Calculated properties

According to r2SCAN+D3(BJ), Ga2AlB5N8 in R3m has a calculated widest gap near the Fermi level of 2.636 eV and a calculated gap between filled and empty levels of 2.636 eV. According to hybrid DFT (HSE06), neutral Va_O (6-fold site) in Li2MgTiO4 in I-4m2 (40-site supercell) has a calculated widest gap near the Fermi level of 2.543 eV, a calculated gap between filled and empty levels of 0.000 eV, a net spin moment of the cell of 2 μB and a largest spin moment on one atom of 0.268 μB. At the hybrid DFT (HSE06) level, Sb_Ge (site 4 of 4) in Ge4SSe3 in P21 (on 1 of 16 sublattice sites) (remark: doubtful: the k-mesh, or the interpolation on it, may be too coarse) shows a calculated widest gap near the Fermi level of 1.157 eV. As measured, GeS0.25Se0.75 (alloy, Pnma) has a band gap of 1.27 eV (nanostructure, diffuse reflectance). At the MN12-SX level, neutral Va_Se (6-fold site) in Sb6Se4Te5 in P-1 (30-site supercell) shows a calculated widest gap near the Fermi level of 0.625 eV and a calculated gap between filled and empty levels of 0.625 eV. At the hybrid DFT (HSE06) level, AgHS in C2/m shows a calculated widest gap near the Fermi level of 1.645 eV and a calculated gap between filled and empty levels of 1.645 eV. At the DD-PBE0 level, GaAl4P2As3 in R3m shows a calculated widest gap near the Fermi level of 1.875 eV and a calculated gap between filled and empty levels of 1.875 eV. At the hybrid DFT (HSE06) level, Mg_Si in stishovite (silica) in P42/mnm (on 1 of 16 sublattice sites) shows a calculated widest gap near the Fermi level of 7.068 eV and a calculated gap between filled and empty levels of 0.000 eV. In the lab, undoped SiO2 (P42/mnm) shows an optical gap of 8.75 eV (single crystal, 290 K, optical absorption threshold). According to hybrid DFT (HSE06), Pd_Si (6-fold site) in γ-silicon nitride in Fd-3m (16.7% Pd doping) has a calculated widest gap near the Fermi level of 2.483 eV and a calculated gap between filled and empty levels of 2.483 eV. Experimentally, undoped Si3N4 (γ, spinel, Fd-3m) has a band gap of 5.05 eV (direct). According to DD-r2SCANH, Sr substituting for Pb (6-fold site) in Pb3O4 in P42/mbc (1 in 12) (remark: doubtful: the moment doesn't fit the electron count, so bands are partly filled on this k-mesh) has a calculated widest gap near the Fermi level of 1.746 eV, a calculated gap between filled and empty levels of 0.000 eV, a net spin moment of the cell of 1 μB and a largest spin moment on one atom of 0.093 μB. Experimentally, undoped Pb3O4 (P42/mbc) has a band gap of 2.1 eV (powder, optical). At the DFT (LDA) level, hexagonal gallium(III) sulfide shows a calculated widest gap near the Fermi level of 1.622 eV and a calculated gap between filled and empty levels of 1.622 eV. When Ga2S3 (Cc) is measured, the band gap is 3.2 eV. According to DSH, Hf3N2O3 in Cm has a calculated widest gap near the Fermi level of 5.029 eV and a calculated gap between filled and empty levels of 5.029 eV. According to hybrid DFT (HSE06), rock-salt indium nitride in Fm-3m has a calculated widest gap near the Fermi level of 1.067 eV and a calculated gap between filled and empty levels of 1.067 eV. When InN (phase not stated) is measured, the band gap is 0.7 eV (298 K, low doping, approximate). At the hybrid DFT (HSE06) level, Ba5Ta4O15 in P-3m1 shows a calculated widest gap near the Fermi level of 4.587 eV and a calculated gap between filled and empty levels of 4.587 eV. When it is measured, the optical gap is 4.06 eV (undoped). At the hybrid DFT (HSE06) level, neutral Ga_In in InGa2AlP4 in I-4 (40-site supercell) shows a calculated widest gap near the Fermi level of 2.362 eV and a calculated gap between filled and empty levels of 2.362 eV. At the DFT (r2SCAN) level, Mg3NiO4 in Pm-3m shows a calculated widest gap near the Fermi level of 2.822 eV and a calculated gap between filled and empty levels of 2.822 eV. At the hybrid DFT (HSE06) level, chalcopyrite ZnGeP2 in I-42d shows a calculated widest gap near the Fermi level of 1.898 eV and a calculated gap between filled and empty levels of 1.898 eV. When ZnGeP2 (I-42d) is measured, the band gap is 2.2 eV.